{"compound": "wurtzite BN", "system": "+1.5% biaxial strain in the (0001) plane", "lab value": "unstrained BN (F-43m): volume 5.91 Å³/atom (diffraction)", "method": "PBE", "volume [Å³ per atom]": 6}
{"compound": "Cd₂SeTe", "space_group": "P3m1, no. 156", "system": "+3% biaxial strain in the (0001) plane, other dimensions held", "method": "PET-MAD-S 1.6 (machine-learned potential)", "lowest optical phonon at the zone centre (negative if imaginary) [cm⁻¹]": 35.58}